DFT results

At the optB86b-vdW level, NbPd2Te3 [P2_1/m] shows a D_calc of 7.84 g/cm³, a formation energy with respect to competing phases of 10 meV per atom and a N(E_F) of 0.53 per eV per atom. When ZnCN2 (I-42d) is measured, the band gap is 4.32 eV (indirect gap). According to evGW0, ZnCN2 (zinc carbodiimide) [I-42d] has a computed band gap of 6.0 eV. According to HSE, NaGeN [P63mc] has a computed band gap of 2.7 eV. According to r²SCAN, PuPd2Si2 [I4/mmm] has a volume per atom of 17 A^3/atom.